Calculated properties

[AM05] tetragonal intermetallic MgLaSn [I4/mmm, tetragonal] (remark: doubtful: it includes the strain energy of another functional's geometry): ΔEf = -0.6 eV per atom
[MS-PBEl] hexagonal yttrium rhodium phosphide (YRhP) [P-62m, hexagonal] (remark: doubtful: it includes the strain energy of another functional's geometry): ΔEf = -1.2 eV per atom
[DFT-LDA] orthorhombic magnesium cadmium telluride (MgCd4Te5) [Imm2, orthorhombic] (remark: doubtful: it includes the strain energy of another functional's geometry): ΔEf = -0.4 eV per atom
[DFT (PBEsol)] trigonal RaPbSO6 [P312, trigonal]: ΔEf = -1.4 eV per atom
[RPA@PBEsol] tetragonal iron platinum (FePt) [P4/nmm, tetragonal] (remark: doubtful: it includes the strain energy of another functional's geometry): ΔEf = -0.2 eV per atom; vs measured: FePt (P4/mmm): formation enthalpy = -45.9 kJ/mol (give or take 0.02)
[r²SCAN+D3(BJ)] monoclinic Sn7GeAs8Se8 [P2, monoclinic]: ΔEf = -0.2 eV per atom
[DFT (PBEsol)] tetragonal Ag2CoSiO4 [I-42m, tetragonal]: ΔEf = -1.2 eV per atom
[r2SCAN meta-GGA] Nb4Rh4Sn3Sb [P-43m]: ΔEf = -0.5 eV per atom
[r²SCAN+SOC] La2Y2BiSb [Imma]: ΔEf = -0.9 eV per atom
[BEEF-vdW] TiAl3-type TaPt3: ΔEf = -0.7 eV per atom
[BEEF-vdW] AgCuGa2 [Pmm2]: ΔEf = 0.0 eV per atom
[PET-OMat-S (machine-learned potential)] orthorhombic intermetallic PdAuIn [Imma, orthorhombic]: ΔEf = -0.3 eV per atom
[r2SCAN meta-GGA] tetragonal Ti4Cr4CN3 [I4mm, tetragonal]: ΔEf = -1.0 eV per atom
[r²SCAN+SOC] monoclinic intermetallic Ti2MoAl2 [C2/m, monoclinic]: ΔEf = -0.3 eV per atom
[DFT-LDA] tetragonal cesium gold chloride (Cs2AuCl) [P4/mmm, tetragonal]: ΔEf = -1.3 eV per atom
[DFT (PBEsol)] cubic Be4Te3O [P-43m, cubic]: ΔEf = -0.6 eV per atom
[r2SCAN meta-GGA] tetragonal cesium silver carbide (CsAgC2) [P4/mmm, tetragonal]: ΔEf = 0.3 eV per atom
[MS1] Zn3PtSn8 [Pm-3m]: ΔEf = -0.1 eV per atom
[HSE06 hybrid DFT] TiNbZn2 [P4/mmm]: ΔEf = -0.2 eV per atom
[DFT-LDA] orthorhombic intermetallic PtAg2Cu [Cmmm, orthorhombic]: ΔEf = 0.0 eV per atom
[RPA@r²SCAN] Na3CrH6 [R-3]: ΔEf = -0.2 eV per atom
[DFT (PBEsol)] orthorhombic Ba4AsBr2Cl3 [Imm2, orthorhombic]: ΔEf = -2.2 eV per atom
[rSCAN] cubic intermetallic MgAuPdZn [F-43m, cubic]: ΔEf = -0.5 eV per atom
[DFT (PBEsol)] triclinic BaCa8As5P [P1, triclinic]: ΔEf = -1.1 eV per atom
[r2SCAN meta-GGA] RbLiCdO2 [P3m1]: ΔEf = -1.4 eV per atom
[SevenNet-0 (machine-learned potential)] orthorhombic intermetallic Eu2Ag2Al [Immm, orthorhombic]: ΔEf = -0.3 eV per atom
[r²SCAN+D3(BJ)] monoclinic LuSbCl6 [C2, monoclinic]: ΔEf = -1.8 eV per atom
[r2SCAN meta-GGA] tetragonal Mg2PbSiSb4 [I-4, tetragonal]: ΔEf = -0.1 eV per atom
[DFT-LDA] hexagonal barium antimonide (BaSb) [P-6m2, hexagonal]: ΔEf = -1.0 eV per atom
[HSE06 hybrid DFT] W2Al [I4/mmm]: ΔEf = 0.0 eV per atom
[r2SCAN meta-GGA] monoclinic Al3GaN3P [Cm, monoclinic]: ΔEf = -0.9 eV per atom
[DFT (PBEsol)] CaZn3Se4 [Pm]: ΔEf = -0.9 eV per atom